DFT results

Within RPBE, Hg5S4Se in I-4m2 is found to have a computed bandgap energy of 0.0 eV. NiO in Fm-3m was studied in PBE+U (remark: not the ground state), where its computed bandgap energy equals 2.2 eV. In experiments on it, the optical gap is 3.8 eV (at an unstated temperature, by optical reflectance). Within GW (G0W0 from PBE), the lithium magnesium fluoride LiMgF3 in Pm-3m is found to have a computed bandgap energy of 9.9 eV. SrZrO3 in P4mm was studied in DFT-HSE06, where its computed bandgap energy equals 5.0 eV.